Ti2CF2 in P-3m1, sheet, 3 layers | mBEEF | E_vac − EF 4.90 eV
1T-TiSSe in P3m1, sheet, 3 layers | r²SCAN | near-Fermi-level density of states (DOS, window half-width ≈ 0.2 eV) 0.190 states/eV per atom
PtV3Zr2 (10-10) in P6_3/mmc, hexagonal, 4.4 Å thick film | r2SCAN+SOC | near-Fermi-level density of states (DOS, window half-width ≈ 0.2 eV) 1.423 states/eV per atom
MoSi4TiW2 in Pmm2, orthorhombic, chromium-on-tungsten substitution (site 3 of 4), substituted fraction x = 1/8 | GGA-PBEsol | near-Fermi-level density of states (DOS, window half-width ≈ 0.4 eV) 0.570 states/eV per atom
B11 AgTi, yttrium-on-titanium substitution, substituted fraction x = 1/16 | GGA-PBEsol | near-Fermi-level density of states (DOS, window half-width ≈ 0.4 eV) 0.591 states/eV per atom
MgPtSc, (001)-cut slab, ~8 Å thick, indexed on the ordered crystal's axes | BLYP | near-Fermi-level density of states (DOS, window half-width ≈ 0.2 eV) 0.735 states/eV per atom
Nb5V in C2/m, (110) surface, 9.2 Å film | r2SCAN+SOC (remark: doubtful: it includes the strain energy of another functional's geometry) | surface energy σ 2.49 J/m2
Hf2AlGe4 in P-4m2, Zn substituting for Al, 25% Zn | r2SCAN+SOC | near-Fermi-level density of states (DOS, window half-width ≈ 0.4 eV) 0.286 states/eV per atom
IrLi4O4 in I4/m, tetragonal | MACE-MPA-0 (machine-learned potential) (remark: not the ground state; doubtful: it relaxed to a cell whose proportions differ from the given one's by over 8%) | lowest zone-center optical phonon frequency (negative if imaginary) 162.0 1/cm
Sb2ZnZr6 (10-10) in P-62m, hexagonal, 6.6 Å thick film | LDA | near-Fermi-level density of states (DOS, window half-width ≈ 0.2 eV) 1.452 states/eV per atom
MnNiN2 in I-42d, (110) surface, 4.5 Å film | GGA-PBEsol | surface energy σ 1.53 J/m2
Al3Mo2V2 in R-3m, rhombohedral, neutral molybdenum monovacancy, 28-atom supercell, referenced to the pure elements | TM (remark: doubtful: it includes the strain energy of another functional's geometry) | E_form 2.16 eV
AlV5 (100) in Cmmm, orthorhombic, 4.3 Å thick film | GGA-PBEsol | near-Fermi-level density of states (DOS, window half-width ≈ 0.2 eV) 1.214 states/eV per atom
Ba2O6TiZr in Fm-3m, cubic, gallium-on-titanium substitution, substituted fraction x = 1/4 | BEEF-vdW | computed widest DOS gap near the Fermi level EF 2.460 eV | computed HOMO-LUMO energy gap ΔEHL 0.000 eV; vs experiment: undoped Ba2O6TiZr (alloy, Pm-3m): band gap = 3.3 eV (diffuse reflectance)
Al3GaIn2Sb6 in Pm, monoclinic, silicon-on-antimony substitution (site 4 of 6), substituted fraction x = 1/24 | r²SCAN | a 7.689 angstrom | b lattice parameter 4.420 angstrom | unit-cell edge length c 10.88 angstrom | average distance from the dopant site to its 4 nearest neighbors 2.483 angstrom | change in average atomic volume -1.079 %
MgSn2ZnO4 in Pm, neutral O vacancy (site 1 of 4), 32-atom cell | HSE06+D3(BJ) | computed widest DOS gap near the Fermi level EF 1.439 eV | computed HOMO-LUMO energy gap ΔEHL 1.439 eV